DFT results

* CdNa₂GeS₄ in Pmn2₁, orthorhombic: LAK calculated band gap 2.5 eV
* inverse spinel magnesium orthotitanate in Imma, orthorhombic: HSE calculated band gap 4.4 eV
* AgCuC₈P₆ in Cm, monoclinic: r2SCAN+D3(BJ) (remark: doubtful: the gap is so narrow that the bands may be crossed or inverted) calculated direct band gap 0.055 eV
* Cd₂Pd₅Ni in I4/mmm, tetragonal: r²SCAN atomic volume 16 Å3/atom
* Ga₈N₄As₃Sb in P3m1, trigonal: PET-OMAD-S (machine-learned potential) C44 30.09 GPa, polycrystalline Poisson's ratio ν (Hill average) 0.344, isotropic aggregate V_P 4.636 km/s, isotropic aggregate V_S 2.261 km/s, Debye temperature from elastic constants 293.3 K
* PdZrSi₃ in P2/m, monoclinic: HSE03 calculated band gap 0.0 eV
* K2TlPO4 in Imm2: WC atomic volume 17 Å3/atom
* In₃Y₆O₂ in I4/mmm, tetragonal, (001) biaxial strain, ε_∥ = +2.4%, ε_⊥ = 0: r²SCAN D(E) averaged from about 0.4 eV below to about 0.4 eV above E_F 0.479 states/eV per atom, strain energy per atom 13.63 meV/atom, ⟨σ_∥⟩ (tension positive) 3.510 GPa
* Ce₂AsCl₂I in P4mm, tetragonal: DFT-LDA magnetic moment per atom 0.3 Bohr magnetons per atom
* CuLuBaS₂Te in Cmcm, orthorhombic: SCAN0 calculated band gap 2.0 eV
* titanium ditelluride (TiTe₂) in P6₃/mmc, hexagonal: DFT-LDA atomic volume 25 Å3/atom; vs experimental value: TiTe2 (P-3m1): volume = 26.76 Å³/atom (diffraction)
* Ac2SeTeF2 in P-3m1: TASK directional harmonic mean hole mass ⟨1/m_h*⟩⁻¹ 0.608 mₑ